DFT results

| compound | symmetry | case | method | remark | result | observed |
|---|---|---|---|---|---|---|
| orthorhombic CaO6SrTi2 | Cmcm, orthorhombic | - | CHGNet 0.3.0+D3(BJ) (machine-learned potential) | - | volume 11.6 Å³/atom | - |
| cubic GeRuSi | F-43m, cubic | - | SevenNet-l3i5 (machine-learned potential) | - | formation energy -0.22 eV/atom | - |
| cubic C3Si5 | P-43m, cubic | +1.5% biaxial strain in the (001) plane | PET-OMat-S (machine-learned potential) | - | volume 13.0 Å³/atom | - |
| Fe4CoPt2Ni | R3m | - | EAM (force field) | - | shear modulus (Hill average) 74.47 GPa; Young's modulus (Hill average) 201.1 GPa; elastic constant C11 362.1 GPa; elastic constant C12 171.1 GPa; elastic constant C13 140.7 GPa; elastic constant C33 389.0 GPa | - |
| monoclinic GeO4Sn | P21/c, monoclinic | - | rigid-ion Morse (force field) | - | volume 10.6 Å³/atom | - |
| tetragonal Co3Cu3Fe2 | P4mm, tetragonal | - | SevenNet-0 (machine-learned potential) | - | lowest optical phonon at the zone centre (negative if imaginary) 107.3 cm⁻¹ | - |
| cubic AsGa | - | - | PBEsol | - | calculated band gap 0.38 eV | band gap = 1.4 eV (300 K) |
| SnGeSi2O8 | C2 | - | PBE | - | volume 16.2 Å³/atom | - |
| tetragonal O6Pb2SnTi | I4mm, tetragonal | +1% biaxial strain in the (001) plane | revPBE | - | electron effective mass 0.85 m_e | - |
| hexagonal NiPd | P-6m2, hexagonal | +1.5% biaxial strain in the (10-10) plane | SevenNet-l3i5 (machine-learned potential) | - | energy relative to the unstrained cell 4.557 meV/atom; mean in-plane stress, positive in tension 3.574 GPa | - |
| gamma′-Co3W | - | - | PBEsol | - | elastic Debye temperature 527.8 K | - |
| orthorhombic Ba3O9Ti2Zr | Pmm2, orthorhombic | - | r²SCAN | - | volume 13.7 Å³/atom | - |
| hexagonal La2O3 | P-3m1, trigonal | +2% uniaxial strain along [0001] | PBE | - | volume 16.8 Å³/atom | unstrained La2O3 (Ia-3): volume = 18.62 Å³/atom (diffraction) |
| YAlO3 | R-3c | +0.5% biaxial strain in the (0001) plane | PBEsol | - | static dielectric constant 52.7 | unstrained YAlO3 (Pnma): static permittivity = 16 (298 K) |
| rhombohedral InS | R3m, rhombohedral | - | PBE+D3(BJ) | - | lowest optical phonon at the zone centre (negative if imaginary) 45.71 cm⁻¹ | - |
| rhombohedral ClCuFH | R3m, rhombohedral | +2% biaxial strain in the (0001) plane | PBE+D3(BJ) | - | lattice constant a 3.930 Å; density 2.748 g/cm³; mean distance to the nearest neighbour 1.560 Å; shortest distance from H to its first shell of neighbours 0.955 Å; longest distance from H to its first shell of neighbours 0.955 Å; strain normal to the (0001) plane -0.878 % | - |
| monoclinic Li2NbO6Ta | C2, monoclinic | +3.6% uniaxial strain along [010] | PBEsol | - | longest distance from Li to its first shell of neighbours 2.050 Å; mean transverse strain -0.290 % | - |
| tetragonal O2Ru | I41/amd, tetragonal | - | PBEsol | - | formation energy -0.90 eV/atom | O2Ru (P42/mnm): formation enthalpy = -305 kJ/mol |
| orthorhombic Ag2AuNi3Sn2 | Pmm2, orthorhombic | - | PBEsol | doubtful: it includes the strain energy of another functional's geometry | formation energy -0.04 eV/atom | - |
| Ba6In2NF | Fm-3m | -1.2% uniaxial strain along [001] | PBEsol | - | volume 33.1 Å³/atom | - |
| trigonal SeTeW | P-3m1, trigonal | - | rVV10 | - | shear modulus (Hill average) 30.78 GPa; Young's modulus (Hill average) 75.35 GPa; elastic constant C11 146.4 GPa; elastic constant C12 29.76 GPa; elastic constant C13 13.97 GPa | - |
| FeHf2NbO8 | Cmm2 | - | TPSS | - | largest spin moment on one atom 2.699 μB | - |
| monoclinic Al8C3Si3 | Cm, monoclinic | +3% biaxial strain in the (001) plane | PBEsol | - | volume 15.1 Å³/atom | - |
| rhombohedral Co10MoNb | R-3, rhombohedral | - | PW91 | doubtful: it includes the strain energy of another functional's geometry | formation energy 0.04 eV/atom | - |
| orthorhombic AsISn2 | Pmc21, orthorhombic | -1.6% uniaxial strain along [001] | rev-vdW-DF2 | - | volume 31.4 Å³/atom | - |
| tetragonal Ba3HfO9Ti2 | P4mm, tetragonal | -3.6% biaxial strain in the (001) plane | SevenNet-l3i5+D3(BJ) (machine-learned potential) | - | volume 13.3 Å³/atom | - |
| rhombohedral GaInN2 | R3m, rhombohedral | - | HSE06 | - | calculated smallest direct gap 1.089 eV | In0.5Ga0.5N (alloy, wurtzite, P63mc): band gap = 1.75 eV (film, 295 K, optical absorption) |
| trigonal CdHgS2 | P3m1, trigonal | -3.6% biaxial strain in the (10-10) plane, other dimensions held | PBE | - | lowest optical phonon at the zone centre (negative if imaginary) 25.99 cm⁻¹ | - |
| wurtzite GaN | - | +0.75% biaxial strain in the (0001) plane | GFN1-xTB (tight binding) | - | volume 13.1 Å³/atom | unstrained GaN (P63mc): volume = 11.52 Å³/atom (diffraction) |
| TaHfCN | R3m | - | PBE | doubtful: it includes the strain energy of another functional's geometry | formation energy -1.12 eV/atom | - |
| orthorhombic CoFeNiPt | Pmmm, orthorhombic | +1.8% shear strain between [001] and [010] | PBEsol | - | mean distance to the nearest neighbour 2.542 Å; shortest distance from Ni to its first shell of neighbours 2.542 Å; longest distance from Ni to its first shell of neighbours 2.601 Å | - |
| tetragonal AlCuTi2 | P4/mmm, tetragonal | +5.4% shear strain between [001] and [110] | PBEsol | - | calculated band gap 0.00 eV | - |